Calculated properties

PBEsol gives Y₃AlO₆ in Cm (-2.4% biaxial strain in the (001) plane) a calculated minimum direct band gap of 4.001 eV.
HSE06@PBE predicts that ordered ZnTe₀.₂₅Se₀.₇₅ in P4̄3m has a calculated minimum direct band gap of 1.830 eV.
PBE0 gives ordered WS₁.₅Se₀.₅ in P3m1 a calculated minimum direct band gap of 2.642 eV.
PBEsol gives TiSiC₂ in P3m1 a calculated minimum direct band gap of 0.922 eV.
HSE06 predicts that a freestanding sheet of ZrSnSe₄ (+1.5% biaxial strain in its plane) has a calculated minimum direct band gap of 0.931 eV.
revTPSS gives Mg₂ZnO₃ in P3̄m1 (+3% biaxial strain in the (0001) plane) a calculated minimum direct band gap of 2.946 eV.
PBE gives GeSi13 in R3m (+3.6% biaxial strain in the (0001) plane) a calculated minimum direct band gap of 0.536 eV.
PBEsol predicts that ordered Ge₀.₅Si₂.₅N₄ in R3̄m (+1.5% biaxial strain in the (0001) plane) has a calculated minimum direct band gap of 2.164 eV.
PBE gives GeWO₅ in I4mm a calculated minimum direct band gap of 2.090 eV.
PBE0@PBE predicts that Sr₂ZrSnO₆ in P4/mmm (at 6 GPa) has a calculated minimum direct band gap of 6.726 eV.
HSE06@PBE predicts that ordered Hf₀.₇₅Zr₀.₂₅O₂ in Pmm2 has a calculated minimum direct band gap of 6.496 eV.
HSE06 predicts that TiO₂ in P3₁21 has a calculated minimum direct band gap of 4.969 eV. Experiment gives TiO2 (anatase, I41/amd) a smallest direct gap of 3.5 eV.
r²SCAN+D3(BJ) gives GeSSe in P1 a calculated minimum direct band gap of 2.240 eV.
PBEsol predicts that cubic BaTiO₃ in Pm3̄m (+4.5% uniaxial strain along [001]) has a calculated minimum direct band gap of 1.810 eV. As measured, unstrained BaTiO3 (Pm-3m) has a band gap of 3.41 eV (thermal gap from high-temperature equilibrium conductivity (above 600 C), conductivity minimum vs PO2).
HSE06 predicts that Al₃PAs₂ in P3m1 (+2.4% biaxial strain in the (0001) plane) has a calculated minimum direct band gap of 2.504 eV.
HSE06@PBE gives a sheet of Sb2SSeTe (+4.5% biaxial strain in its plane) a calculated minimum direct band gap of 1.453 eV.
PBEsol gives CdS in P6₃mc (on the lattice of CdSe) a calculated minimum direct band gap of 0.778 eV. When unstrained CdS (P63mc) is measured, the band gap is 2.42 eV.
PBE predicts that Sc₈AlInN₁₀ in R3̄m (at 3 GPa) has a calculated minimum direct band gap of 1.149 eV.
optB88-vdW predicts that SrMg₂FeH₈ in P3̄m1 has a calculated minimum direct band gap of 1.869 eV.
PBEsol predicts that Pb2ZrTiO6 in P4mm has a calculated minimum direct band gap of 2.027 eV.
LDA gives orthorhombic GeS (remark: doubtful: it relaxed to a cell whose proportions differ from the given one's by over 8%) a calculated minimum direct band gap of 0.943 eV. In the lab, it shows a smallest direct gap of 1.59 eV (single crystal, 295 K, photoreflectance).
r2SCAN gives KTaO3 in Pm-3m (-4.5% uniaxial strain along [111]) a calculated minimum direct band gap of 2.984 eV. When unstrained KTaO3 (Pm-3m) is measured, the smallest direct gap is 4.35 eV (single crystal, spectroscopic ellipsometry).
r²SCAN+D3(BJ) gives α-Si₃N₄ in P31c (-1.5% biaxial strain in the (11-20) plane) a calculated minimum direct band gap of 5.186 eV. Measurements on unstrained Si3N4 (P31c) find an optical gap of 5.6 eV (powder, diffuse reflectance edge).
HSE06 predicts that YSc₆InN₈ in Cmmm has a calculated minimum direct band gap of 1.483 eV.